Calculated properties

1. Hf2Nb2Ga (I4/mmm): DFT (PBEsol) resistivity–mean free path product in the basal plane 6.944 10⁻¹⁶ Ω m², ρ × λ parallel to the c axis 20.58 10⁻¹⁶ Ω m², Poisson's ratio (Voigt–Reuss–Hill average) 0.332, longitudinal wave velocity of the polycrystalline aggregate 4.388 km/s, transverse sound velocity v_t of the polycrystalline aggregate 2.202 km/s, Debye temperature derived from elastic moduli 278.8 K
2. Ge2C (No. 119): PET-MAD-S 1.6 (machine-learned potential) cell volume per atom 15.0 Å³/atom
3. NaGeO6I (No. 149), biaxially strained by -3% in the (0001) plane, cell otherwise fixed: DFT (PBEsol) frequency of the lowest Γ-point optical mode (negative values denote imaginary frequencies) 158.8 cm-1
4. TiNi2P2 (No. 139): DFT (PBEsol) DOS within ~0.2 eV of E_F 0.377 states/eV per atom, G_H 45.56 GPa, aggregate Young's modulus Y (VRH) 126.9 GPa, elastic stiffness constant C11 286.6 GPa, elastic stiffness constant C12 110.4 GPa, elastic stiffness constant C13 167.9 GPa
5. ZrTiN2 (No. 166): r2SCAN meta-GGA E_f -1.90 eV per atom
6. wurtzite InAs (No. 186), uniaxial [11-20] strain of -1%: GFN1-xTB (tight binding) cell volume per atom 28.0 Å³/atom; vs measured: unstrained InAs (F-43m): volume 27.79 Å³/atom (diffraction)
7. Ti2NbNi (P4/mmm): DFT (PBEsol) cell volume per atom 14.9 Å³/atom
8. TaMoRhPt (No. 47): r2SCAN+rVV10 cell volume per atom 15.3 Å³/atom